Simulation summary

Task: estimate the WC result for Al$_{6}$Fe [Cmcm].
Answer: average DOS within approximately ±0.4 eV of the Fermi level 0.334 states/eV per atom

Q: What does BLYP give for the (1 1 0) facet of Rh$_{2}$LiAs [Fm$\bar{3}$m] (6.2 Å thin film)?
A: The E$_{vac}$ − E$_{F}$ is 3.46 eV.

Task: estimate the DFT-PBEsol result for Ag substituting for Ru (Ag$_{Ru}$) in marcasite-type RuSb$_{2}$ (1 out of 8) (remark: doubtful).
Answer: net spin magnetization integrated over the cell 0.001 μB and max. atomic spin moment m$_{s}$ 0.000 μB

Task: estimate the PBE+SOC result for BaPCl [Cc] (remark: doubtful).
Answer: effective mass of electrons 0.50 m_0

Experimentally, ZrN (Fm-3m) has a volume of 11.99 Å³/atom (diffraction).
Task: estimate the DFT-PBEsol result for rock-salt ZrN [Fm-3m].
Answer: volume 11.8 Å³ per atom

Task: estimate the PET-MAD-S 1.6 (machine-learned potential) result for the (10$\bar{1}$0) facet of Zn$_{6}$As$_{3}$BrCl$_{2}$ [P31m] (12.3 Å thin film).
Answer: E$_{surf}$ 0.19 J m-2

Q: What does DFT-HSE06 give for a sheet of Al2InGaSe4 (remark: doubtful: it includes the strain energy of another functional's geometry)?
A: The mixing enthalpy ΔH$_{mix}$ with respect to In$_{3}$GaSe$_{4}$ and Al$_{3}$GaSe$_{4}$ in the same 2D structure is -8.431 meV per atom.

In experiments on bulk CsI3 (Pnma), the band gap is 1.79 eV (single crystal).
Q: What does DFT-HSE06 give for the (0 0 1) facet of CsI$_{3}$ [Pnma] (15.7 Å thin film)?
A: The computed band gap E$_{g}$ is 2.81 eV.

Task: estimate the MACE-MPA-0+D3(BJ) (machine-learned potential) result for SnO2 [P42/nmc].
Answer: maximum phonon frequency at Γ (simulation cell) 686.4 cm^-1

When SiO2 (phase not stated) is measured, the mean surface energy is 0.3 J/m².
Task: estimate the DFT-PBE result for the (110) surface of orthorhombic tridymite (SiO2) [C2221] (13.2 Å film).
Answer: E$_{surf}$ 1.76 J m-2

Q: What does PET-MAD-S 1.6 (machine-learned potential) give for Te substituting for P (Te$_{P}$) in cubic GaP (1 out of 16)?
A: The substitutional energy is 0.63 eV.

Task: estimate the DFT-PBEsol result for a neutral Y-on-Sc antisite in YSc2Ga2N5 [R-3m] (30-atom cell).
Answer: average outward displacement of the defect's nearest neighbors 0.079 Å and largest displacement magnitude among host-lattice atoms 0.097 Å

Task: estimate the DFT-PBE result for the (001) surface of scheelite-type CaMoO4 [I41/a] (5.8 Å film).
Answer: E$_{surf}$ 0.35 J m-2

Task: estimate the DFT-PBEsol result for the (11-20) surface of ScTlSe2 [R-3m] (5.8 Å film).
Answer: computed band gap E$_{g}$ 0.56 eV

Task: estimate the HSE06@PBE result for the (001) surface of thenardite (Na2SO4) [Fddd] (9.4 Å film).
Answer: computed band gap E$_{g}$ 6.40 eV

Q: What does revPBE give for Ag$_{2}$PtIr [Pmm2] (remark: doubtful)?
A: The average DOS within approximately ±0.4 eV of the Fermi level is 0.798 states/eV per atom.

Task: estimate the MACE-MPA-0 (machine-learned potential) result for Te substituting for Br (Te$_{Br}$) in ordered CsCl$_{0.5}$Br$_{0.5}$ [P4/mmm] (+1.2% biaxial strain in the (001) plane, 1/8 doping).
Answer: substitutional energy 3.03 eV

Q: What does DFT-PBEsol give for tetragonal HfSrO$_{3}$?
A: The volume is 13.4 Å³ per atom.

Task: estimate the r²SCAN+rVV10 result for PtNiGe2 [Pmn21].
Answer: average DOS within approximately ±0.2 eV of the Fermi level 0.318 states/eV per atom

Q: What does DFT-PBE give for Sc$_{3}$S$_{2}$N [Immm]?
A: The average distance from N to its 6 nearest neighbors is 2.341 Å.

Q: What does DFT (LDA) give for the (0 0 1) facet of Ta$_{2}$O$_{5}$ [C2/m] (10.3 Å thin film)?
A: The E$_{surf}$ is 1.12 J m-2.

Q: What does PBE0@PBE give for an isolated sheet of ordered Sb$_{2}$Te$_{2.5}$S$_{0.5}$?
A: The EA is 3.72 eV.

Task: estimate the r²SCAN+rVV10 result for Au substituting for Ru in RuAl2 [I4/mmm] (1 in 9) (remark: doubtful: it includes the strain energy of another functional's geometry).
Answer: substitutional energy 2.26 eV

Task: estimate the DFT-PBEsol result for the (10$\bar{1}$0) facet of CuTa [R$\bar{3}$m] (4.8 Å thin film).
Answer: E$_{vac}$ − E$_{F}$ 4.32 eV

Task: estimate the DFT-PBEsol result for the (1 1 1) facet of SrH$_{2}$ [Fm$\bar{3}$m] (10.2 Å thin film) (remark: doubtful: it includes the strain energy of another functional's geometry).
Answer: E$_{surf}$ 0.35 J m-2

Q: What does PET-OMAD-S+D3(BJ) (machine-learned potential) give for ordered Al$_{0.75}$In$_{0.25}$P$_{0.5}$As$_{0.5}$ [Fmm2]?
A: The mixing energy relative to In$_{2}$PAs and Al$_{2}$PAs in the P$\bar{4}$m2 structure is 1.903 meV per atom.

As measured, BN (hexagonal (h-BN), P63/mmc) has a smallest direct gap of 6.45 eV (film, doped, 300 K, photocurrent excitation spectroscopy).
Task: estimate the rev-vdW-DF2 result for BN [P-6m2].
Answer: computed direct band gap 4.453 eV

Task: estimate the PBE+D3(BJ) result for the (11$\bar{2}$0) facet of AlAg [P$\bar{6}$m2] (7.4 Å thin film).
Answer: E$_{vac}$ − E$_{F}$ 4.19 eV

Q: What does r²SCAN+D3(BJ) give for an isolated sheet of AuBr [P4$_{2}$/ncm] (1-layer)?
A: The ionization potential (IP) is 5.55 eV.

Q: What does PBE+D3(BJ) give for HfPt2SeS4Te [Cm]?
A: The E$_{form}$ is -0.70 eV per atom.

Q: What does DFT-PBE give for a (100) film of Ta4NbC5 (about 9 Å thick ({211} on the underlying cubic axes))?
A: The E$_{vac}$ − E$_{F}$ is 4.19 eV.

Task: estimate the DFT-PBE result for the (010) surface of monoclinic NaOH [P21/m] (8.4 Å film).
Answer: computed direct band gap 2.671 eV